First-principles data

GGA-PBEsol run on LaPdSb2 (space group P4/nmm), on the lattice of LaAgSb2 finished: B_0 = 65 GPa
r²SCAN run on zinc-blende InP (space group F-43m) finished: B_0 = 65 GPa; vs expt.: bulk modulus = 71 GPa (from measured elastic constants)
PBEsol+D3 run on wurtzite ZnTe (space group P63mc) finished: B_0 = 55 GPa; vs expt.: ZnTe (zinc blende (ZnTe-I), F-43m): bulk modulus = 50.6 GPa (powder, high-pressure XRD)
PET-OMAD-S (machine-learned potential) run on ScAlN2 (space group R-3m) finished: B_0 = 226 GPa